DFT (PBE) predicts that the (11-20) surface of Ca2SeTe (R-3m) (4.4 Å film) has an ionization energy of 4.91 eV.
DFT (PBE) predicts that CaMgF4 (P4/mmm) (remark: doubtful: the cell and its end members may not have kept one structure) has an energy of mixing from CaF2 and MgF2 in the Fm-3m structure of 41.38 meV/atom.
DFT (PBEsol) gives Na3Sb (Cmcm) (ε_biaxial = -1.2%, strain plane (11-20)) a lattice constant a of 5.347 Å, a lattice constant b of 9.077 Å and a lattice constant c of 9.317 Å.
HSE06@PBE gives a 2D sheet of Janus SnSSe (P3m1) (number of layers: 4) a calculated band gap of 1.07 eV. Experiment gives SnSSe (alloy, P-3m1) a band gap of 1.59 eV (nanostructure, diffuse reflectance).
PBE+D3(BJ) predicts that a sheet of In2Al3GaSe4S2 (remark: doubtful: it includes the strain energy of another functional's geometry) has an energy of mixing from InGa2Se2S and InAl2Se2S as such sheets of -4.502 meV/atom.
DFT (PBEsol) predicts that the (0001) surface of hcp Ni (P63/mmc) (4.0 Å film) has a mean distance to the nearest neighbour of 2.407 Å, a distance between the film's outermost nuclei of 1.950 Å and a shortest distance between two atoms of 2.407 Å.
DFT (PBE) predicts that In on the Si site in ordered TiSi0.5Ge0.5 (Pmmm) (1-in-8 replacement) has a substitution energy of 1.13 eV.
DFT (r2SCAN) gives TaVWN3 (P-6) a lattice constant a of 5.097 Å and a lattice constant c of 2.816 Å.